Calculated properties

CaSc2O4 (calcium scandium oxide) (Pnma, orthorhombic) by DFT (r2SCAN) => average volume per atom 12 Å³/atom [experimental value: volume 11.80 Å³/atom (diffraction)]
AuGeTe (P213, cubic) by DFT (r2SCAN) => average volume per atom 24 Å³/atom
zinc-blende boron monoarsenide by r2SCANh => average volume per atom 14 Å³/atom [experimental value: volume 13.63 Å³/atom (diffraction)]
LaTaO4 (Pbcm) by r2SCAN+rVV10 => average volume per atom 14 Å³/atom [experimental value: LaTaO4 (Cmc21): volume 13.72 Å³/atom (diffraction)]
YGa3N4 (Cm, monoclinic) by DFT (r2SCAN) => average volume per atom 13 Å³/atom
SrMgSi (Pnma, orthorhombic) by DFT (r2SCAN) => average volume per atom 25 Å³/atom
Ca3Lu4O9 (R3, rhombohedral) by DFT (r2SCAN) => average volume per atom 14 Å³/atom
TiMo (Pm-3m, cubic) by r2SCAN+rVV10 => average volume per atom 16 Å³/atom
Ba2Hg (I4/mmm, tetragonal) by vdW-DF3-opt2 => average volume per atom 43 Å³/atom [experimental value: volume 44.66 Å³/atom (diffraction)]
NaZn2GaTe4 (I-4, tetragonal) by DFT (r2SCAN) => average volume per atom 31 Å³/atom
AgZn3V4O12 (R-3, rhombohedral) by r2SCAN+U => average volume per atom 10 Å³/atom
NiCu7 (Fm-3m, cubic) by DFT (r2SCAN) => average volume per atom 11 Å³/atom